{"compound": "Cs3RbAu4", "space_group": "Pm-3m, #221", "method": "DFT-HSE06", "theoretical direct gap Eg,dir [eV]": 2.308}
{"compound": "GeTiO4", "space_group": "P21/c, #14", "system": "lattice parameters set to GeSiO4 values", "method": "DFT-HSE06", "theoretical direct gap Eg,dir [eV]": 3.943}
{"compound": "Al3B2As5", "space_group": "R3m, #160", "method": "DFT (LDA)", "theoretical direct gap Eg,dir [eV]": 0.590}
{"compound": "Al3P2As", "space_group": "Imm2, #44", "system": "biaxially strained by -0.8% in the (001) plane", "method": "DFT-HSE06", "theoretical direct gap Eg,dir [eV]": 2.275}
{"compound": "Hf2SnSSe5", "space_group": "P3m1", "system": "+2.4% uniaxial strain along [11-20], other dimensions held", "method": "HSE06+D3(BJ)", "theoretical direct gap Eg,dir [eV]": 1.727, "strain energy [meV per atom]": 5.411, "σ_uniaxial (tensile > 0) [GPa]": 2.953}
{"compound": "RbCdClBr2", "space_group": "P21/m, #11", "method": "r²SCAN+D3(BJ)-ATM", "theoretical direct gap Eg,dir [eV]": 3.720}
{"compound": "SrMg2P2", "space_group": "P-3m1, #164", "system": "uniaxially strained by +2.4% along [0001], zero transverse strain", "method": "TASK", "theoretical direct gap Eg,dir [eV]": 3.320}
{"compound": "selenium hexafluoride", "space_group": "Im-3m, #229", "system": "at a pressure of 8 GPa", "method": "DD-PBE0", "theoretical direct gap Eg,dir [eV]": 11.10}
{"compound": "AgBiSTe", "space_group": "R3m, #160", "method": "DSH", "theoretical direct gap Eg,dir [eV]": 1.568}
{"compound": "La4Ti3O12", "space_group": "R-3, #148", "system": "(0001) in-plane biaxial strain of +2.25%, no out-of-plane cell relaxation", "experiment": "unstrained La4Ti3O12 (R-3): band gap 3.95 eV (powder, diffuse reflectance onset)", "method": "DD-RSH-CAM", "theoretical direct gap Eg,dir [eV]": 5.508}
{"compound": "K2Li2TiSe4", "space_group": "C222, #21", "method": "SCAN+rVV10", "theoretical direct gap Eg,dir [eV]": 2.000}
{"compound": "Si4C3Ge", "space_group": "I-42m, #121", "system": "at a pressure of 7.5 GPa", "method": "vdW-DF3-opt1", "remark": "doubtful: the gap is so narrow that the bands may be crossed or inverted", "theoretical direct gap Eg,dir [eV]": 0.070}
{"compound": "SiGe3", "space_group": "R3m", "method": "r²SCAN50", "theoretical direct gap Eg,dir [eV]": 3.273}
{"compound": "I8BrCl3", "space_group": "P1, #1", "system": "(100) in-plane biaxial strain of -2.25%, no out-of-plane cell relaxation", "method": "DD-r²SCANH", "theoretical direct gap Eg,dir [eV]": 2.604}
{"compound": "tantalum pentoxide", "space_group": "Cmmm, #65", "experiment": "Ta2O5 (Amm2): band gap 4.0 eV (powder, diffuse reflectance)", "method": "DSH", "theoretical direct gap Eg,dir [eV]": 5.227}
{"compound": "CuNbO3", "space_group": "C2/m, #12", "experiment": "smallest direct gap 2.09 eV (powder, diffuse reflectance)", "method": "r²SCANh", "theoretical direct gap Eg,dir [eV]": 2.038}
{"compound": "CaC2N2Se2", "space_group": "C2/c, #15", "method": "r²SCAN0", "theoretical direct gap Eg,dir [eV]": 5.155}
{"compound": "Cs3Nb2BiO9", "space_group": "P-3m1, #164", "method": "vdW-DF3-opt1", "theoretical direct gap Eg,dir [eV]": 0.326}
{"compound": "AgNCO", "space_group": "Cmcm, #63", "system": "biaxially strained by +1% in the (100) plane", "method": "rVV10", "theoretical direct gap Eg,dir [eV]": 1.984}
{"compound": "BeHgZn2Te4", "space_group": "P-4m2", "method": "DD-r²SCANH", "theoretical direct gap Eg,dir [eV]": 1.905}
{"compound": "HfPtSi", "space_group": "F-43m, #216", "method": "DFT (LDA)", "theoretical direct gap Eg,dir [eV]": 2.093}
{"compound": "Cd2Zn3S2Se3", "space_group": "Imm2, #44", "system": "(001) in-plane biaxial strain of +1.5%, no out-of-plane cell relaxation", "method": "RS-DDH", "theoretical direct gap Eg,dir [eV]": 2.016}
{"compound": "YScInN3", "space_group": "P3m1, #156", "system": "(10-10) in-plane biaxial strain of -2.25%, no out-of-plane cell relaxation", "method": "SG4", "theoretical direct gap Eg,dir [eV]": 1.883}
{"compound": "In4AlSb5", "space_group": "I-4m2, #119", "method": "DFT-r2SCAN", "theoretical direct gap Eg,dir [eV]": 0.364}
{"compound": "NaH2N", "space_group": "P21/m", "method": "DFT-HSE06", "theoretical direct gap Eg,dir [eV]": 3.499}
{"compound": "lithium fluorosulfonate", "space_group": "C2/m, #12", "system": "biaxially strained by +0.75% in the (001) plane", "method": "HSE06+D3(BJ)", "theoretical direct gap Eg,dir [eV]": 8.168, "strain energy [meV per atom]": 0.240, "avg. in-plane stress (+ = tension) [GPa]": 0.415}
{"compound": "KCaCoH6", "space_group": "F-43m", "method": "SCAN0", "theoretical direct gap Eg,dir [eV]": 5.893}
{"compound": "InAlO3", "space_group": "P21/m", "method": "r²SCANh", "theoretical direct gap Eg,dir [eV]": 3.993}
{"compound": "KNaLiVTe4", "space_group": "I-4", "method": "SCAN+rVV10", "theoretical direct gap Eg,dir [eV]": 0.605}
{"compound": "Ga2BiSbO8", "space_group": "Immm, #71", "system": "lattice parameters set to Al2BiSbO8 values", "method": "HISS+SOC", "theoretical direct gap Eg,dir [eV]": 3.765}
{"compound": "Mg2Cd2HgSeTe4", "space_group": "Cm", "method": "DFT-r2SCAN", "theoretical direct gap Eg,dir [eV]": 1.217}
{"compound": "Sn4PbS2Se3", "space_group": "Imm2, #44", "method": "HISS", "theoretical direct gap Eg,dir [eV]": 0.230}